DFT results

When α-molybdenum disilicide in I4/mmm, tetragonal is calculated with WC, the D(E) averaged from about 0.2 eV below to about 0.2 eV above EF is 0.088 states/eV per atom.
We ran rev-vdW-DF2 on a Ta_Hf center (next to 6 Se) in HfSeTe in P6̄m2, hexagonal (1 in every 8 substituted) and found that its a-axis length is 3.714 angstrom, its c-axis lattice parameter is 13.49 angstrom, its doped-site bond distance d_avg, averaged over the 6 nearest neighbours is 2.647 angstrom and its volumetric strain based on volume per atom is -1.678 %.
When the (100) surface of FeB-type hafnium monosilicide (t_film = 13.7 Å) is calculated with r2SCAN+rVV10 (remark: doubtful: it includes the strain energy of another functional's geometry), the surface energy γ is 2.86 J/m^2.
When a Vac_Cd× center in Cd₂Ta₂O₇ (cadmium pyrotantalate) in Fd3̄m, cubic (44-atom host supercell, chemical potentials taken from the elemental phases) is calculated with MACE-MPA-0 (machine-learned potential), the formation energy is 3.76 eV.
We ran PET-OMat-S (machine-learned potential) on CMo₂NTi₂ in Imm2, orthorhombic and found that its lowest ω_opt(Γ) (< 0 if imaginary) is 156.5 cm-1.
When clinopyroxene MgGeO3 in C2/c is calculated with rigid-ion Morse (force field), the volume is 11.6 Å^3/atom. In experiments on it, the volume is 10.88 Å³/atom (293 K, diffraction).
When the (100) surface of Cd2ZnTe3 in Imm2 (8.9 Å film) is calculated with r²SCAN, the electron affinity χ is 3.55 eV.
When a sheet of BN in P-6m2 (3 layers) is calculated with optB86b-vdW, the calculated bandgap is 4.39 eV. In the lab, BN (P-6m2) shows an optical gap of 5.83 eV (film, 1 layer, UV-vis absorption).
We ran GGA-PBE on the (0001) surface of GaAlO3 in R-3 (17.9 Å film) and found that its surface energy γ is 0.91 J/m^2.
When the (100) surface of LiGaO2 in Pna21 (8.1 Å film) is calculated with r²SCAN, the E_vac − E_VBM is 5.92 eV.
When a (100) slab of CoB (cobalt monoboride) (~8 Å thick, outermost Co replaced by Ni) is calculated with GGA-PBE, the D(E) averaged from about 0.2 eV below to about 0.2 eV above EF is 0.446 states/eV per atom.
We ran GGA-PBEsol on an Ag_Cu center in fcc copper (1 in every 27 substituted) and found that its a-axis length is 3.589 angstrom, its doped-site bond distance d_avg, averaged over the 12 nearest neighbours is 2.579 angstrom and its volumetric strain based on volume per atom is 1.858 %.